Relaxed structures from a DFT study of interstitial Co in LaAlO3 (R-3c)

They can include metastable forms and reference structures, such as a clean host or a free molecule. Learned potentials proposed many of the starting structures, and made any amorphous part.

A periodic cell (Al16CoLa16O48, charge +3, atomic moments summing to 1.9 μB), relaxed in r2SCAN with forces of up to 0.15 eV/Å left:
81
Lattice="-5.3688 3.0997 8.7405 -5.3688 -3.0997 -8.7405 0 -6.1993 8.7405" pbc="T T T"
La -5.352 -3.101 -5.457
Al -5.375 -6.179 -4.358
Al -8.033 -1.569 -4.365
O -5.316 -4.619 -3.278
O -4.09 -2.215 -3.3
O -6.792 -2.352 -3.154
Al -5.398 -3.116 -2.223
La -2.26 -1.278 -1.411
La -5.371 -6.218 -1.09
O -3.929 -3.735 -1.094
La -8.075 -1.545 -1.082
O -6.604 -3.963 -0.991
O -5.321 -1.604 -1.003
Co -4.02 -2.323 0.009
O -2.719 -3.044 1.021
O -1.436 -0.685 1.008
O -5.353 -7.718 1.061
O -4.144 -5.319 1.058
O -8.114 -3.096 1.101
O -4.111 -0.911 1.113
O -6.792 -0.719 1.053
O -6.863 -5.499 1.239
O -9.49 -0.806 1.195
La -5.779 -3.368 1.427
Al -5.362 -6.26 2.215
Al -8.098 -1.518 2.213
Al -2.64 -1.532 2.241
O -3.925 -6.931 3.194
O -1.245 -2.295 3.171
La -2.677 -4.659 3.311
O -3.948 -2.432 3.319
O -6.682 -2.265 3.297
O -8.086 -0.012 3.307
La -5.378 0.017 3.313
O -2.721 -0.028 3.294
O -6.596 -7.109 3.354
La -8.143 -4.688 3.371
O -5.425 -4.711 3.376
O -9.323 -2.396 3.352
Al -5.361 -3.101 4.44
O -8.035 -6.173 5.437
La -5.361 -6.187 5.447
O -2.614 -6.136 5.38
O -1.444 -3.737 5.404
La -8.03 -1.565 5.444
O -4.085 0.846 5.404
O -6.796 -3.782 5.457
O -5.323 -1.537 5.45
La -2.686 -1.546 5.473
O -6.725 0.718 5.459
O -9.482 -3.924 5.552
O -4.114 -3.916 5.563
Al -2.677 -4.587 6.542
Al -5.311 -0.03 6.544
Al -8.036 -4.641 6.584
O -1.178 -5.348 7.52
O -6.595 -5.406 7.559
La -5.361 -3.096 7.648
O -3.919 -0.743 7.562
O -9.254 -5.495 7.738
O -3.896 -5.528 7.7
O -8.08 -3.095 7.682
O -2.688 -3.13 7.697
O -6.617 -0.827 7.704
O -5.295 1.548 7.655
Al -5.391 -6.14 8.741
Al -2.731 -1.582 8.726
Al -10.678 -6.166 8.771
Al -8.018 -1.607 8.756
O -5.327 -4.652 9.816
La -2.668 -4.63 9.847
O -4.153 -2.252 9.761
La -5.335 -0.003 9.839
La -8.047 -4.651 9.85
O -6.814 -2.341 9.939
Al -5.373 -3.106 10.913
O -3.928 -3.824 11.947
O -6.612 -3.966 12.04
O -5.374 -1.575 12.062
Al -8.048 -4.647 13.057
La -5.266 -3.06 14.127

A periodic cell (Al16CoLa16O48, charge +1), relaxed in r2SCAN with forces of up to 0.11 eV/Å left:
81
Lattice="-5.3688 3.0997 8.7405 -5.3688 -3.0997 -8.7405 0 -6.1993 8.7405" pbc="T T T"
La -5.374 -3.108 -5.471
O -5.294 -4.582 -3.361
O -4.092 -2.169 -3.284
O -6.79 -2.35 -3.207
Al -5.39 -3.105 -2.215
La -2.386 -1.351 -1.357
O -3.956 -3.842 -1.173
La -5.372 -6.19 -1.106
O -6.652 -4.025 -1.087
La -8.062 -1.555 -1.098
O -5.466 -1.597 -1.036
Co -4.036 -2.323 -0.012
O -5.312 -7.679 0.989
O -2.608 -3.05 1.013
O -8.089 -3.044 1.022
O -4.128 -5.292 1.1
O -6.802 -0.644 1.101
O -1.421 -0.623 1.063
O -6.847 -5.478 1.191
O -9.49 -0.784 1.172
O -4.115 -0.807 1.154
La -5.689 -3.295 1.334
Al -5.38 -6.243 2.191
Al -8.106 -1.519 2.195
Al -2.68 -1.544 2.193
O -3.958 -6.94 3.191
O -1.275 -2.295 3.181
O -6.635 -7.15 3.266
La -8.132 -4.678 3.317
La -2.699 -4.643 3.255
O -9.353 -2.462 3.268
O -3.978 -2.478 3.265
O -6.707 -2.278 3.274
O -2.772 -0.064 3.337
O -8.153 -0.048 3.348
La -5.385 -0.007 3.274
O -5.489 -4.727 3.379
Al -5.379 -3.103 4.408
Al -0.019 -3.083 4.362
Al -2.681 1.538 4.355
O -2.578 -6.118 5.338
O -7.991 -6.134 5.364
O -1.434 -3.698 5.45
La -8.057 -1.541 5.447
O -5.283 -1.501 5.374
La -2.688 -1.541 5.447
O -6.73 0.731 5.445
La -5.367 -6.203 5.461
O -9.483 -3.906 5.527
O -4.113 -3.907 5.529
O -6.795 -3.722 5.492
O -4.08 0.908 5.45
Al -2.688 -4.603 6.527
Al -5.33 -0.027 6.525
Al -8.052 -4.642 6.56
O -1.218 -5.369 7.522
O -3.949 -0.766 7.546
O -9.295 -5.562 7.645
O -3.942 -5.555 7.616
O -6.633 -5.4 7.56
La -5.376 -3.101 7.641
O -6.638 -0.9 7.615
O -2.757 -3.165 7.728
O -8.137 -3.147 7.721
O -5.349 1.498 7.698
Al -10.703 -6.173 8.743
Al -5.388 -6.173 8.724
Al -8.048 -1.574 8.733
Al -2.736 -1.573 8.718
O -5.3 -4.6 9.738
La -2.697 -4.657 9.816
La -8.063 -4.645 9.818
O -4.142 -2.186 9.817
La -5.378 0.006 9.815
O -6.804 -2.347 9.897
Al -5.387 -3.106 10.9
O -3.957 -3.845 11.93
O -6.647 -4.026 11.965
O -5.446 -1.612 12.095
Al -8.06 -4.644 13.053
La -5.3 -3.076 14.139

A periodic cell (Al16CoLa16O48, charge -1), relaxed in r2SCAN with forces of up to 0.12 eV/Å left:
81
Lattice="-5.3688 3.0997 8.7405 -5.3688 -3.0997 -8.7405 0 -6.1993 8.7405" pbc="T T T"
La -5.37 -3.09 -5.443
Al -5.378 -6.18 -4.364
O -5.218 -4.648 -3.262
O -6.786 -2.489 -3.333
O -4.09 -2.196 -3.294
Al -5.371 -3.068 -2.169
O -5.708 -1.418 -1.277
La -2.535 -1.394 -1.309
O -3.964 -3.883 -1.162
La -5.364 -6.173 -1.089
O -6.662 -3.974 -1.086
La -8.084 -1.548 -1.109
Al -5.361 -9.287 0.007
Al -5.376 -0.025 -0.026
Co -3.731 -2.461 0.197
O -5.286 -7.719 1.046
O -6.808 -5.503 1.128
O -4.081 -5.35 1.094
O -8.058 -3.085 1.075
O -9.466 -0.821 1.129
O -6.789 -0.683 1.087
O -1.39 -0.654 1.118
La -5.607 -3.179 1.198
O -4.093 -0.777 1.167
O -2.32 -3.271 1.314
Al -5.372 -6.217 2.179
Al -8.091 -1.53 2.195
Al -2.653 -1.541 2.23
O -3.971 -6.907 3.241
O -6.654 -7.093 3.266
O -5.482 -4.679 3.323
La -2.714 -4.654 3.272
La -8.076 -4.65 3.289
O -9.346 -2.435 3.286
O -3.954 -2.423 3.305
O -6.683 -2.237 3.284
O -8.167 -0.017 3.296
La -5.37 -0.017 3.264
O -2.829 0.017 3.282
O -1.265 -2.136 3.35
Al -5.366 -3.092 4.389
Al -2.683 1.543 4.363
O -2.56 -6.141 5.373
O -9.465 -4.008 5.443
O -5.269 -1.531 5.433
O -6.75 0.683 5.439
O -7.913 -6.199 5.461
La -5.382 -6.194 5.46
O -4.093 -3.943 5.487
O -6.78 -3.76 5.465
O -1.402 -3.734 5.474
La -8.054 -1.538 5.478
La -2.684 -1.54 5.459
O -4.089 0.899 5.458
Al -2.685 -4.609 6.539
Al -5.355 -0.022 6.547
Al -8.053 -4.644 6.56
O -9.337 -5.536 7.634
O -3.979 -5.511 7.62
O -1.267 -5.336 7.603
O -8.203 -3.116 7.631
O -6.632 -0.916 7.646
O -3.958 -0.721 7.597
O -6.666 -5.245 7.686
La -5.363 -3.118 7.655
O -2.779 -3.122 7.679
O -5.414 1.521 7.676
Al -8.023 -1.605 8.748
Al -2.719 -1.568 8.726
La -8.062 -4.666 9.812
O -5.218 -4.667 9.838
La -2.695 -4.676 9.827
O -6.767 -2.546 9.78
O -4.11 -2.226 9.822
La -5.346 0.013 9.82
Al -5.38 -3.117 10.906
O -6.644 -4.005 11.997
O -3.964 -3.739 12.026
O -5.528 -1.549 12.008
Al -8.056 -4.652 13.062
La -5.354 -3.091 14.172

A periodic cell (Al16CoLa16O48, atomic moments summing to 1 μB), relaxed in r2SCAN with forces of up to 0.13 eV/Å left:
81
Lattice="-5.3688 3.0997 8.7405 -5.3688 -3.0997 -8.7405 0 -6.1993 8.7405" pbc="T T T"
La -5.379 -3.109 -5.455
O -5.316 -4.586 -3.367
O -4.096 -2.182 -3.288
O -6.799 -2.372 -3.209
Al -5.379 -3.104 -2.197
La -2.416 -1.389 -1.308
O -3.95 -3.95 -1.234
La -5.361 -6.185 -1.085
O -6.641 -4.024 -1.08
La -8.046 -1.557 -1.095
O -5.539 -1.542 -1.103
Co -4.031 -2.326 -0.002
O -5.307 -7.686 1.006
O -8.058 -3.048 1.028
O -4.12 -5.301 1.101
O -2.519 -3.106 1.094
O -6.805 -0.641 1.098
O -1.413 -0.627 1.076
O -6.843 -5.485 1.2
O -9.489 -0.792 1.186
O -4.105 -0.702 1.231
La -5.637 -3.267 1.305
Al -5.374 -6.238 2.199
Al -8.093 -1.527 2.199
Al -2.677 -1.549 2.193
O -3.945 -6.937 3.197
O -1.255 -2.282 3.204
O -6.623 -7.143 3.284
La -8.101 -4.669 3.311
La -2.69 -4.639 3.256
O -9.331 -2.469 3.289
O -3.958 -2.474 3.285
O -6.684 -2.273 3.27
O -8.144 -0.048 3.345
La -5.371 -0.01 3.281
O -5.47 -4.722 3.383
O -2.739 -0.068 3.364
Al -5.369 -3.103 4.412
Al -0.012 -3.087 4.372
Al -2.673 1.533 4.365
O -7.987 -6.138 5.376
O -2.585 -6.131 5.356
O -5.277 -1.505 5.391
La -5.361 -6.215 5.483
O -9.482 -3.911 5.546
O -4.111 -3.915 5.542
O -6.796 -3.725 5.483
O -1.433 -3.709 5.453
La -8.052 -1.542 5.458
La -2.678 -1.543 5.452
O -6.737 0.721 5.467
O -4.091 0.916 5.45
Al -2.68 -4.615 6.539
Al -5.33 -0.026 6.539
Al -8.042 -4.644 6.571
O -1.21 -5.367 7.537
O -3.933 -5.549 7.639
O -6.623 -5.374 7.569
O -6.619 -0.91 7.638
O -3.935 -0.761 7.552
O -9.288 -5.568 7.657
O -8.108 -3.168 7.74
O -2.746 -3.165 7.731
La -5.373 -3.107 7.651
O -5.365 1.495 7.71
Al -5.379 -6.184 8.735
Al -8.045 -1.567 8.742
Al -2.721 -1.574 8.727
Al -10.701 -6.177 8.751
O -5.316 -4.583 9.738
La -2.693 -4.668 9.825
La -8.052 -4.64 9.827
O -4.133 -2.187 9.821
La -5.375 0.003 9.833
O -6.797 -2.374 9.909
Al -5.38 -3.108 10.908
O -3.941 -3.843 11.934
O -6.628 -4.026 11.995
O -5.434 -1.614 12.103
Al -8.055 -4.65 13.067
La -5.321 -3.083 14.167

A periodic cell (Al16CoLa16O48, charge +2, atomic moments summing to 1 μB), relaxed in r2SCAN:
81
Lattice="-5.3688 3.0997 8.7405 -5.3688 -3.0997 -8.7405 0 -6.1993 8.7405" pbc="T T T"
La -5.358 -3.105 -5.454
Al -5.377 -6.18 -4.361
Al -8.031 -1.566 -4.362
O -5.344 -4.604 -3.312
O -4.102 -2.201 -3.319
O -6.798 -2.341 -3.133
Al -5.378 -3.119 -2.207
La -2.297 -1.305 -1.385
O -3.911 -3.805 -1.166
La -5.361 -6.193 -1.083
La -8.061 -1.55 -1.077
O -6.605 -3.98 -0.993
O -5.337 -1.606 -1.004
Co -4.019 -2.324 0.009
O -5.36 -7.705 1.044
O -2.703 -3.043 1.023
O -6.815 -0.7 1.049
O -1.435 -0.667 1.01
O -4.154 -5.318 1.057
O -8.117 -3.082 1.088
O -9.505 -0.804 1.21
O -4.128 -0.842 1.185
O -6.868 -5.487 1.252
La -5.743 -3.342 1.404
Al -5.366 -6.255 2.214
Al -8.099 -1.518 2.212
Al -2.661 -1.529 2.223
O -3.914 -6.931 3.176
O -1.241 -2.305 3.151
La -2.681 -4.651 3.299
O -3.936 -2.445 3.338
O -6.677 -2.265 3.288
O -8.085 -0.019 3.317
La -5.375 -0.004 3.302
O -2.695 -0.042 3.327
O -6.587 -7.115 3.36
La -8.134 -4.681 3.362
O -5.42 -4.71 3.381
O -9.315 -2.41 3.354
Al -5.361 -3.1 4.44
O -8.043 -6.159 5.418
O -2.618 -6.137 5.377
O -1.453 -3.731 5.398
O -5.323 -1.529 5.439
O -4.093 0.86 5.402
La -5.355 -6.195 5.46
O -6.808 -3.768 5.453
La -8.036 -1.547 5.457
La -2.678 -1.543 5.472
O -6.732 0.717 5.469
O -9.493 -3.909 5.575
O -4.126 -3.915 5.582
Al -2.673 -4.592 6.543
Al -5.31 -0.03 6.545
Al -8.034 -4.644 6.584
O -6.582 -5.421 7.541
O -1.17 -5.36 7.504
O -3.904 -0.745 7.547
O -9.244 -5.516 7.736
O -3.886 -5.528 7.7
O -8.057 -3.124 7.709
La -5.365 -3.097 7.654
O -2.681 -3.142 7.714
O -6.594 -0.847 7.707
O -5.293 1.535 7.669
Al -8.033 -1.589 8.744
Al -2.728 -1.581 8.732
Al -10.68 -6.167 8.765
Al -5.374 -6.159 8.754
La -2.677 -4.653 9.84
La -8.046 -4.649 9.843
O -5.351 -4.623 9.788
O -4.164 -2.231 9.762
La -5.352 0.001 9.833
O -6.826 -2.327 9.957
Al -5.374 -3.103 10.915
O -3.915 -3.839 11.922
O -6.601 -3.981 12.043
O -5.363 -1.588 12.081
Al -8.048 -4.647 13.057
La -5.273 -3.067 14.136

A periodic cell (Al16CoLa16O48, charge +4, atomic moments summing to 2.8 μB), relaxed in r2SCAN with forces of up to 0.15 eV/Å left:
81
Lattice="-5.3688 3.0997 8.7405 -5.3688 -3.0997 -8.7405 0 -6.1993 8.7405" pbc="T T T"
La -5.349 -3.095 -5.458
Al -5.376 -6.184 -4.358
Al -8.032 -1.563 -4.366
O -5.32 -4.621 -3.28
O -4.087 -2.226 -3.298
O -6.793 -2.344 -3.154
Al -5.406 -3.12 -2.237
La -2.266 -1.279 -1.408
La -5.373 -6.231 -1.097
O -3.932 -3.729 -1.092
La -8.084 -1.544 -1.087
O -6.609 -3.962 -1.002
O -5.313 -1.617 -0.993
Co -4.02 -2.324 0.01
O -2.727 -3.032 1.011
O -1.431 -0.685 1.02
O -5.357 -7.715 1.057
O -4.141 -5.319 1.054
O -8.128 -3.091 1.096
O -4.108 -0.918 1.111
O -6.778 -0.726 1.055
O -6.855 -5.488 1.235
O -9.482 -0.799 1.194
La -5.774 -3.368 1.425
Al -5.364 -6.262 2.216
Al -8.097 -1.519 2.214
Al -2.633 -1.529 2.253
O -3.927 -6.938 3.192
O -1.246 -2.302 3.171
La -2.675 -4.662 3.317
O -9.332 -2.39 3.347
O -3.952 -2.42 3.317
O -6.69 -2.274 3.301
O -8.078 -0.011 3.307
La -5.379 0.02 3.327
O -2.719 -0.027 3.297
O -6.598 -7.106 3.352
La -8.145 -4.69 3.371
O -5.416 -4.71 3.377
Al -5.36 -3.101 4.44
O -8.036 -6.172 5.435
La -5.363 -6.185 5.442
O -2.621 -6.137 5.38
O -1.442 -3.741 5.406
La -8.031 -1.569 5.432
O -4.076 0.84 5.409
O -9.478 -3.919 5.549
O -6.792 -3.788 5.461
La -2.687 -1.551 5.476
O -5.33 -1.537 5.451
O -6.719 0.726 5.456
O -4.112 -3.908 5.566
Al -2.675 -4.586 6.541
Al -5.311 -0.028 6.544
Al -8.039 -4.645 6.583
O -1.184 -5.359 7.521
O -6.598 -5.414 7.558
O -3.926 -0.75 7.563
O -9.255 -5.496 7.734
O -3.899 -5.526 7.704
O -8.081 -3.094 7.68
La -5.358 -3.091 7.651
O -2.685 -3.132 7.7
O -6.632 -0.82 7.701
O -5.282 1.544 7.66
Al -5.394 -6.134 8.741
Al -2.735 -1.584 8.729
Al -10.674 -6.164 8.769
Al -8.013 -1.614 8.757
La -8.055 -4.653 9.847
O -5.327 -4.654 9.818
O -4.153 -2.252 9.763
La -5.328 -0.004 9.843
La -2.664 -4.616 9.852
O -6.811 -2.333 9.941
Al -5.369 -3.103 10.915
O -3.929 -3.829 11.946
O -6.616 -3.962 12.035
O -5.37 -1.575 12.062
Al -8.048 -4.646 13.057
La -5.261 -3.058 14.125

A periodic cell (Al16CoLa16O48, charge +5), relaxed in r2SCAN:
81
Lattice="-5.3688 3.0997 8.7405 -5.3688 -3.0997 -8.7405 0 -6.1993 8.7405" pbc="T T T"
La -5.353 -3.097 -5.462
Al -5.373 -6.179 -4.363
Al -8.035 -1.569 -4.361
O -5.331 -4.627 -3.274
O -4.063 -2.252 -3.271
O -6.77 -2.334 -3.172
Al -5.41 -3.126 -2.231
La -2.268 -1.281 -1.398
La -5.373 -6.237 -1.098
O -3.978 -3.763 -1.058
La -8.098 -1.537 -1.097
O -6.626 -3.931 -1.008
O -5.286 -1.606 -1.003
Co -4.02 -2.324 0.009
O -2.753 -3.042 1.021
O -1.414 -0.717 1.025
O -5.363 -7.731 1.075
O -4.114 -5.353 1.059
O -8.128 -3.109 1.112
O -4.062 -0.885 1.074
O -6.743 -0.767 1.054
O -6.834 -5.487 1.214
O -9.455 -0.794 1.169
La -5.77 -3.367 1.415
Al -5.368 -6.261 2.216
Al -8.093 -1.533 2.214
Al -2.629 -1.522 2.248
O -3.953 -6.949 3.221
O -1.269 -2.313 3.19
O -6.626 -7.079 3.343
La -2.656 -4.675 3.323
O -9.345 -2.367 3.341
O -3.976 -2.395 3.29
O -6.704 -2.286 3.312
O -8.066 -0.004 3.292
La -5.38 0.029 3.327
O -2.708 -0.021 3.291
La -8.15 -4.694 3.374
O -5.409 -4.706 3.363
Al -5.371 -3.104 4.434
O -8.051 -6.178 5.442
La -5.383 -6.174 5.434
O -2.63 -6.141 5.395
O -1.414 -3.768 5.414
La -8.029 -1.576 5.431
O -6.704 0.739 5.446
O -4.063 0.819 5.417
O -9.459 -3.903 5.538
O -4.087 -3.898 5.536
O -6.772 -3.816 5.46
La -2.686 -1.55 5.478
O -5.343 -1.543 5.464
Al -2.672 -4.586 6.541
Al -5.315 -0.015 6.543
Al -8.033 -4.642 6.582
O -1.205 -5.359 7.542
O -6.62 -5.425 7.577
La -5.356 -3.096 7.649
O -3.953 -0.753 7.589
O -5.28 1.561 7.645
O -9.28 -5.462 7.725
O -3.926 -5.493 7.698
O -8.061 -3.088 7.665
O -2.677 -3.117 7.683
O -6.665 -0.78 7.704
Al -5.389 -6.126 8.739
Al -2.732 -1.582 8.732
Al -10.677 -6.166 8.764
Al -8.019 -1.622 8.759
O -5.348 -4.659 9.832
La -8.052 -4.648 9.848
O -4.128 -2.285 9.773
La -2.667 -4.611 9.854
O -6.787 -2.322 9.921
La -5.31 -0.009 9.854
Al -5.375 -3.105 10.916
O -6.636 -3.931 12.038
O -3.949 -3.845 11.961
O -5.356 -1.57 12.056
Al -8.038 -4.643 13.064
La -5.257 -3.055 14.126

A periodic cell (Al16CoLa16O48, charge +5, atomic moments summing to 3.7 μB), relaxed in r2SCAN with forces of up to 0.15 eV/Å left:
81
Lattice="-5.3688 3.0997 8.7405 -5.3688 -3.0997 -8.7405 0 -6.1993 8.7405" pbc="T T T"
La -5.356 -3.102 -5.473
Al -8.039 -1.562 -4.378
O -5.306 -4.618 -3.299
O -4.068 -2.229 -3.272
O -6.773 -2.331 -3.188
Al -5.415 -3.124 -2.255
La -2.271 -1.282 -1.432
La -5.384 -6.228 -1.106
O -3.96 -3.736 -1.081
La -8.092 -1.55 -1.099
O -6.629 -3.965 -1.038
O -5.328 -1.63 -0.987
Co -4.028 -2.326 -0.001
O -5.339 -7.709 1.036
O -2.728 -3.023 0.984
O -1.425 -0.687 1.036
O -4.12 -5.314 1.074
O -8.122 -3.088 1.079
O -4.095 -0.917 1.079
O -6.755 -0.725 1.084
O -6.844 -5.49 1.203
O -9.461 -0.788 1.162
La -5.785 -3.368 1.43
Al -5.371 -6.263 2.206
Al -8.106 -1.523 2.204
Al -2.64 -1.529 2.251
O -3.962 -6.952 3.209
O -1.281 -2.32 3.184
O -6.633 -7.111 3.303
La -2.68 -4.667 3.304
O -9.366 -2.401 3.302
O -3.986 -2.423 3.27
O -6.725 -2.298 3.309
O -8.1 -0.025 3.313
La -5.383 0.021 3.315
O -2.747 -0.034 3.295
La -8.165 -4.698 3.362
O -5.456 -4.719 3.377
Al -5.368 -3.105 4.432
Al -0.016 -3.09 4.375
O -8.021 -6.164 5.411
La -5.371 -6.183 5.435
O -2.597 -6.133 5.361
O -1.42 -3.741 5.436
La -8.04 -1.574 5.423
O -5.322 -1.528 5.425
O -6.698 0.745 5.429
O -4.056 0.846 5.435
O -9.462 -3.911 5.519
O -4.093 -3.899 5.53
O -6.773 -3.783 5.49
La -2.694 -1.553 5.471
Al -2.683 -4.589 6.532
Al -5.317 -0.03 6.534
Al -8.047 -4.649 6.572
O -1.208 -5.36 7.534
O -6.633 -5.431 7.571
La -5.359 -3.094 7.64
O -3.962 -0.767 7.576
O -9.294 -5.505 7.683
O -3.934 -5.537 7.665
O -8.116 -3.107 7.684
O -2.716 -3.142 7.702
O -6.67 -0.826 7.654
O -5.301 1.535 7.658
Al -5.409 -6.13 8.733
Al -8.015 -1.622 8.744
Al -2.739 -1.584 8.719
Al -10.683 -6.167 8.759
La -8.069 -4.657 9.838
O -5.308 -4.645 9.795
La -2.669 -4.623 9.841
O -4.129 -2.248 9.794
La -5.334 -0.005 9.836
O -6.792 -2.323 9.907
Al -5.376 -3.103 10.906
O -6.651 -3.971 11.987
O -3.96 -3.842 11.956
O -5.399 -1.588 12.068
Al -8.055 -4.647 13.047
La -5.258 -3.055 14.114

A periodic cell (Al16CoLa16O48, charge -1), relaxed in r2SCAN with forces of up to 0.25 eV/Å left:
81
Lattice="-5.3688 3.0997 8.7405 -5.3688 -3.0997 -8.7405 0 -6.1993 8.7405" pbc="T T T"
La -5.355 -3.092 -5.483
O -6.55 -2.306 -3.468
O -5.198 -4.625 -3.326
O -3.907 -2.293 -3.164
Al -5.351 -3.081 -2.204
O -6.575 -4.005 -1.156
La -5.351 -6.171 -1.125
O -5.463 -1.508 -1.125
La -2.703 -1.534 -1.103
La -8.01 -1.289 -1.072
O -4.124 -3.823 -0.944
Al -2.682 -4.612 -0.041
Al -7.949 -4.777 0.163
O -6.553 -5.533 0.992
O -9.35 -0.843 0.984
O -3.962 -0.806 0.976
O -5.186 -7.772 1.126
La -5.359 -3.088 1.058
O -2.548 -3.092 1.088
O -3.89 -5.412 1.221
O -7.823 -3.188 1.221
O -6.642 -0.719 1.168
O -1.283 -0.715 1.169
Al -2.672 -1.539 2.148
Al -5.339 -6.203 2.197
Al -8.031 -1.554 2.173
O -6.8 -6.977 3.151
O -9.426 -2.359 3.171
O -4.067 -2.345 3.159
O -8.198 0.038 3.223
O -2.799 0.017 3.239
La -8.026 -4.637 3.316
O -5.483 -4.619 3.25
La -2.667 -4.637 3.266
O -1.36 -2.282 3.316
La -5.349 0.018 3.271
O -4.117 -6.919 3.427
O -6.748 -2.221 3.383
Al -2.681 -7.724 4.347
Al -10.714 -3.086 4.347
Al -8.046 -7.745 4.37
Al -5.369 -3.072 4.35
O -6.625 0.789 5.248
O -9.332 -3.906 5.342
La -2.658 -1.603 5.326
O -3.961 -3.904 5.351
La -8.062 -1.528 5.415
O -5.286 -1.533 5.428
O -7.91 -6.167 5.454
La -5.354 -6.186 5.454
O -2.53 -6.178 5.458
O -6.646 -3.831 5.527
O -4.003 0.829 5.518
O -1.264 -3.817 5.55
Al -8.045 -4.591 6.531
Al -5.48 0.032 6.508
Al -2.669 -4.633 6.56
Co -3.006 -0.323 7.243
O -7.006 -0.681 7.383
O -4.081 -5.454 7.528
O -9.466 -5.395 7.537
O -8.185 -3.064 7.614
La -5.354 -3.088 7.608
O -5.564 1.616 7.579
O -6.747 -5.297 7.749
O -2.804 -3.138 7.709
O -1.393 -5.341 7.76
O -4.641 -0.873 7.868
Al -5.344 -6.17 8.733
Al -0.008 -6.182 8.722
O -6.586 -2.314 9.643
La -2.671 -4.673 9.836
La -8.033 -4.603 9.823
O -5.214 -4.642 9.84
La -5.36 0.045 9.839
O -3.876 -2.336 10.019
Al -5.354 -3.079 10.91
O -6.827 -3.846 11.845
O -5.496 -1.536 12.002
O -4.124 -3.837 12.151
La -5.37 -3.102 14.189

A periodic cell (Al16CoLa16O48, charge -1), relaxed in r2SCAN with forces of up to 0.17 eV/Å left:
81
Lattice="-5.3688 3.0997 8.7405 -5.3688 -3.0997 -8.7405 0 -6.1993 8.7405" pbc="T T T"
La -5.421 -3.095 -5.406
Al -2.688 -1.54 -4.34
O -6.656 -2.425 -3.342
O -5.246 -4.69 -3.192
O -3.966 -2.293 -3.118
Al -5.378 -3.136 -2.13
O -6.794 -4.007 -1.214
La -5.385 -6.191 -1.082
La -8.07 -1.562 -1.118
O -5.559 -1.568 -1.055
La -2.694 -1.627 -1.039
O -4.131 -3.825 -0.902
Al -2.692 -4.623 0.01
Al -5.372 0.002 0.011
O -7.957 -3.001 0.829
O -6.651 -5.468 1.026
O -3.974 -0.846 1.02
O -9.349 -0.708 0.956
O -5.237 -7.711 1.087
O -2.48 -3.103 1.103
O -3.943 -5.38 1.246
La -5.481 -3.123 1.193
O -6.644 -0.613 1.199
O -1.273 -0.719 1.26
Al -8.073 -1.134 2.065
Al -5.362 -6.21 2.217
Al -2.68 -1.597 2.215
Co -8.034 -3.11 2.759
O -6.774 -7.126 3.201
O -4.034 -2.459 3.204
O -9.669 -2.152 3.232
La -2.696 -4.636 3.306
O -2.831 -0.067 3.331
La -5.327 0.005 3.317
O -8.223 0.093 3.298
O -4.107 -6.938 3.43
La -8.059 -5.019 3.424
O -5.447 -4.704 3.35
O -6.563 -2.087 3.437
O -1.455 -2.329 3.461
Al -5.343 -3.135 4.412
Al -0.027 -3.124 4.42
Al -2.692 1.435 4.432
O -6.629 0.723 5.349
O -3.97 -3.965 5.416
O -9.383 -3.947 5.425
La -8.059 -1.644 5.383
O -7.914 -6.293 5.543
La -5.351 -6.227 5.505
O -2.541 -6.224 5.491
O -5.181 -1.6 5.515
La -2.695 -1.61 5.503
O -1.296 -3.88 5.609
O -6.659 -3.847 5.596
O -3.967 0.761 5.616
Al -8.071 -4.658 6.587
Al -2.692 -4.692 6.59
Al -5.391 -0.048 6.583
O -9.491 -5.479 7.536
O -6.829 -0.847 7.502
O -4.091 -5.531 7.557
O -2.819 -3.168 7.693
O -8.228 -3.107 7.683
La -5.371 -3.089 7.662
O -5.513 1.514 7.686
O -6.781 -5.355 7.772
O -1.428 -5.43 7.785
O -4.141 -0.828 7.758
Al -2.702 -1.595 8.747
Al -0.022 -6.19 8.757
O -6.648 -2.377 9.723
O -5.204 -4.651 9.835
La -2.694 -4.689 9.834
La -8.059 -4.512 9.801
O -3.978 -2.352 9.927
La -5.27 -0.029 9.915
Al -5.379 -3.121 10.934
O -6.794 -3.901 11.907
O -5.504 -1.575 12.045
O -4.13 -3.95 12.18
La -5.398 -3.121 14.249
